DFT results

rigid-ion Morse (force field) run on α-PbO2-type SnO2 finished: incompressibility = 209 GPa; vs lab value: bulk modulus 199 GPa (powder, X-ray diffraction in a diamond anvil cell)
PET-OMat-S (machine-learned potential) run on InAl5Sb4As2 (Cm) finished: incompressibility = 51 GPa
SevenNet-0 (machine-learned potential) run on NiPd intermetallic (Pm-3m), 1.5 GPa finished: incompressibility = 200 GPa
PBE run on yttrium scandium indium nitride Y2ScInN4 (I4/mmm) finished: incompressibility = 161 GPa
PET-MAD-S 1.6+D3(BJ) (machine-learned potential) run on scandium yttrium aluminum nitride Sc2YAl2N5 (C2/m) finished: incompressibility = 199 GPa
MACE-MPA-0 (machine-learned potential) run on copper aluminum gallium oxide Cu2AlGaO4 (P-31m) finished: incompressibility = 148 GPa
LDA run on GaLi5N2Te (P4/mmm) finished: incompressibility = 45 GPa
MACE-MPA-0 (machine-learned potential) run on magnesium cadmium zinc selenide Mg2CdZn2Se5 (Imm2) finished: incompressibility = 48 GPa
PET-OMat-S (machine-learned potential) run on cesium sodium cobalt fluoride Cs2NaCoF6 (Fm-3m) finished: incompressibility = 36 GPa
PBE+D3(BJ) run on 1T-HfSe2 (P-3m1) finished: incompressibility = 37 GPa
PBEsol run on LuRhCo intermetallic (Imma) finished: incompressibility = 143 GPa
PET-MAD-S 1.6 (machine-learned potential) run on wurtzite InN (P63mc) finished: incompressibility = 139 GPa; vs lab value: bulk modulus 144 GPa (wurtzite, X-ray diffraction)
r2SCAN run on hafnium niobium carbide HfNbC2 (P4/mmm) finished: incompressibility = 283 GPa
LDA run on Pb2SSe (R-3m) finished: incompressibility = 62 GPa
PBEsol run on Li8GeO6 (R-3) finished: incompressibility = 107 GPa
MACE-MPA-0 (machine-learned potential) run on Sr2BiNbO6 (P4/mmm) finished: incompressibility = 120 GPa